First-principles data

Experimentally, Bi2Se3 (tetradymite, R-3m) has a band gap of 0.27 eV (298 K). With PBE0, we obtain for monoclinic bismuth(III) selenide (Bi2Se3) in C2/m, No. 12 a calculated energy gap of 1.23 eV.

With DFT (LDA), we obtain for trigonal Al2InP3 in P3m1, No. 156 a calculated energy gap of 1.12 eV.

With DFT-PBE, we obtain for orthorhombic gallium niobate (GaNbO4) in Cmmm, No. 65 a calculated energy gap of 1.63 eV.

With DFT-HSE06, we obtain for cubic ordered LiZnAs0.25P0.75 in P-43m, No. 215 a calculated energy gap of 1.60 eV.

Calculations on cubic FeTa3 in Fm-3m, No. 225 with DFT-PBE yield a calculated energy gap of 0.00 eV.

When bulk MnPd (P4/mmm) is measured, the band gap is 0 eV (metallic, no gap). Calculations on the (110) surface of B2 MnPd in Pm-3m (17.4 Å film) with DFT-r2SCAN (remark: not the ground state) yield a calculated energy gap of 0.00 eV.

With PBE+D3(BJ), we obtain for Mg3CdO4 in P-43m a calculated energy gap of 2.10 eV.

As measured, WS2 (P63/mmc) has a band gap of 1.4 eV (layered van der Waals crystal, 300 K, ionic liquid-gated ambipolar transistor transfer curves). Calculations on WS2 in P63/mmc with DFT-HSE06 yield a calculated energy gap of 1.43 eV.